DFT results

Ge5C3 in P-4m2 by r2SCAN => heat of formation 1.09 eV atom⁻¹
Cu2SnO4 in C2/m by PBEsol => heat of formation -0.96 eV atom⁻¹
NiGa2P3 in Cm by AM05 (remark: doubtful: it includes the strain energy of another functional's geometry) => heat of formation -0.19 eV atom⁻¹
Ca4Rh2Au2CN in I4/mmm by MACE-MPA-0 (machine-learned potential) => heat of formation -0.59 eV atom⁻¹
V3Mn4Si in R-3m by MS-PBEl (remark: doubtful: it includes the strain energy of another functional's geometry) => heat of formation -0.42 eV atom⁻¹
CuRhF6 in P-3 by SevenNet-l3i5 (machine-learned potential) => heat of formation -1.50 eV atom⁻¹
Sr2TaNbN2O4 in P4bm by r2SCAN => heat of formation -2.63 eV atom⁻¹
KHgF3 in Pm-3m by TPSS => heat of formation -1.93 eV atom⁻¹
Ta2MoS2Se4 in P3m1 by TPSS (remark: doubtful: it includes the strain energy of another functional's geometry) => heat of formation -0.79 eV atom⁻¹
Y5AgSe8 in I-4 by vdW-DF2 (remark: doubtful: it includes the strain energy of another functional's geometry) => heat of formation -1.68 eV atom⁻¹
Fe3Pt in P4/mmm by SCAN (remark: doubtful: it includes the strain energy of another functional's geometry) => heat of formation -0.24 eV atom⁻¹
BiV2F9 in P321 by optB88-vdW (remark: doubtful: it includes the strain energy of another functional's geometry) => heat of formation -3.01 eV atom⁻¹
AgBSe2 in C2/c by r2SCAN => heat of formation -0.10 eV atom⁻¹
LiScHf2O6 in R3 by HSE06 => heat of formation -3.48 eV atom⁻¹
BeCu2GeSe4 in I-4 by HSE06 => heat of formation -0.52 eV atom⁻¹
CdBi2O6 in C2/m by LDA (remark: doubtful: it includes the strain energy of another functional's geometry) => heat of formation -1.02 eV atom⁻¹
Fe8P2Sb5As in Cm by mBEEF (remark: doubtful: it includes the strain energy of another functional's geometry) => heat of formation -0.01 eV atom⁻¹
Nb5MoPt4 in P4/mmm by SevenNet-l3i5 (machine-learned potential) => heat of formation -0.46 eV atom⁻¹
B2 NiHf by r2SCAN => heat of formation -0.41 eV atom⁻¹ [experiment: NiHf (Cmcm): formation enthalpy -96.6 kJ/mol (298 K, direct synthesis calorimetry)]
Pb2SnZnS4 in P4/mmm by SOGGA => heat of formation -0.41 eV atom⁻¹
Hf2Pt3Ni3 in Pmmm by MS0 (remark: doubtful: it includes the strain energy of another functional's geometry) => heat of formation -0.87 eV atom⁻¹
Sn4CdS4Te in I4/m by TPSS (remark: doubtful: it includes the strain energy of another functional's geometry) => heat of formation -0.42 eV atom⁻¹
Mg3ZnGe2Si2O12 in P1 by LAK => heat of formation -2.61 eV atom⁻¹
ScAgS2 in P3m1 by r2SCAN => heat of formation -1.45 eV atom⁻¹